Simulation summary

crystal; symmetry; case; functional; remark; result; experiment
Cs2CoSeSF; Cm; -1% uniaxial strain along [11-20]; r²SCAN+rVV10; -; volume 22.7 Å³/atom; -
Zr4FePdP2; Pm; -; r²SCAN; doubtful: it includes the strain energy of another functional's geometry; formation energy -0.91 eV/atom; -
magnesium gold phosphide (MgAuP); P63/mmc; -; sX-LDA; -; density of states within about 0.2 eV of the Fermi level 0.125 states/eV per atom; -
CaMgPb2P4; I-4; -; WC; -; calculated band gap 0.49 eV; -
In5AlP4Sb2; Cm; +1% uniaxial strain along [010]; r²SCAN; -; "longest distance from Sb to its first shell of neighbours 2.832 Å; mean transverse strain -0.266 %"; -
AuSn; Immm; -; vdW-DF2; -; density of states within about 0.4 eV of the Fermi level 0.467 states/eV per atom; -
W2Mn3Au; P63/mmc; -; MACE-MPA-0 (machine-learned potential); without LO-TO splitting; highest zone-center phonon 315 cm-1; -
intermetallic Ta3W2; C2/m; -; r²SCAN; -; mean distance from the Ta site to its first shell of neighbours 2.956 Å; -
yttrium palladium silicide (Y2Pd5Si2); P4/mmm; -; HSE; -; "elastic constant C33 209.7 GPa; elastic constant C44 77.77 GPa; Poisson's ratio (Hill average) 0.309; longitudinal speed of sound in a polycrystal 5.105 km/s; transverse speed of sound in a polycrystal 2.685 km/s; elastic Debye temperature 347.4 K"; -
Zn3FeS4; I-42m; -; GGA-PBEsol; -; "density 4.153 g/cm³; mean distance to the nearest neighbour 2.296 Å; lattice constant a 5.342 Å; lattice constant c 10.65 Å; mean distance from the Zn site to its 4 nearest neighbours 2.322 Å"; -
rubidium titanium tungsten nitride (Rb2TiWN4); I-4; +1% biaxial strain in the (001) plane; HSE; -; strain normal to the (001) plane -0.906 %; -
potassium vanadium nitride (KVN2); Fd-3m; -; HSE; -; calculated smallest direct gap 1.314 eV; -
MoCo7; P-6m2; -; GGA-PBEsol; without LO-TO splitting; highest zone-center phonon 299 cm-1; -
3R-WS2; R3m; +3% shear strain between [1-100] and [11-20]; TASK; -; hole mass (harmonic mean over directions) 0.669 m_e; WS2 (single layer, P63/mmc): hole mass = 0.4 m_e (monolayer, film, 110 K, ARPES)
Sr4In2Zn6Sn3Ge5; Fmm2; -1.5% biaxial strain in the (001) plane; GGA-PBEsol; -; "energy relative to the unstrained cell 3.823 meV/atom; mean in-plane stress, positive in tension -1.879 GPa"; -
intermetallic Ir2CoAl2; I4/mmm; -; HSE; -; volume 13.9 Å³/atom; -